Simulation summary

Compound & Symmetry & System & Method & Remark & Result & experimental value \\
\hline
CoCO3 & R-3c & - & r2SCANh & - & spin magnetic moment μS on the cobalt atom 2.63 Bohr magnetons & - \\
YbPO4 & I41/amd & - & PBE+D3 & - & a-axis lattice constant 6.866 Å; c lattice constant 6.027 Å & a = 6.824, c = 5.98 Å (zircon) \\
C15 Al2Sc & - & - & PET-OMATPES (a learned potential that was trained on r2SCAN), at its own relaxed structure and not DFT's & - & formation enthalpy -0.5 eV/atom & formation enthalpy -141.6 kJ/mol (reaction calorimetry) \\
wurtzite MgTe & P63mc & - & HSE06 hybrid DFT & - & formation enthalpy -1.0 eV/atom & formation enthalpy -209.3 kJ/mol, or -1.085 eV/atom (wurtzite, 298 K) \\
corundum-type Ti2O3 & - & - & HSE06+D3 & - & spin magnetic moment μS on the titanium atom 0.56 Bohr magnetons & - \\
L21 GaMnNi2 & - & - & optB88-vdW & - & spin magnetic moment μS on the nickel atom 0.36 Bohr magnetons; spin magnetic moment μS on the manganese atom 3.30 Bohr magnetons & ordered moment 0.24 μB (L2_1, for Ni, extrapolated to 0 K by fit, polarised neutron scattering), ordered moment 2.74 μB (L2_1, for Mn, extrapolated to 0 K by fit, polarised neutron scattering) \\
rock-salt KI & - & - & B3LYP & - & formation enthalpy -1.7 eV/atom & formation enthalpy -330 kJ/mol (298 K, thermochemical table) \\
Re2Cd2O7 & Fd-3m & - & r2SCAN0 & - & total magnetic moment per atom 0.4 μ_B/atom & - \\
SnMn3 & P63/mmc & - & vdW-DF-cx & - & volume per atom 14 Å^3/atom & volume 15.77 Å³/atom (diffraction) \\
In3AgK2Se6 & C2/c & - & DFT (PBEsol) & - & formation enthalpy -0.7 eV/atom & - \\
alpha-WC & - & - & r2SCAN meta-GGA & - & energy required to separate the solid into free neutral atoms 7.97 eV/atom & cohesive energy 376 kcal/mol, or 8.15 eV per atom \\
Cs2In2Te6O16 & P-1 & - & revTPSS & - & volume per atom 19 Å^3/atom & volume 17.95 Å³/atom (298 K, diffraction) \\
Cd3Cs2Te4 & Ibam & based on the r²SCAN-rVV10 crystal structure & PBE0 & - & theoretical minimum direct energy gap 3.12 eV & band gap 2.45 eV (direct) \\
Au & - & - & DFT (PBE) & - & volume per atom 18 Å^3/atom & volume 16.88 Å³/atom (293 K, diffraction) \\
α-InCuSe2 & - & with r2SCAN cell and atomic positions & TASK & - & theoretical minimum direct energy gap 0.50 eV & band gap 1.05 eV (chalcopyrite, p-type) \\
BaHo2CuO5 & Pnma & - & r2SCAN+D3 & 4f moments left out & spin magnetic moment μS on the copper atom 0.63 Bohr magnetons & - \\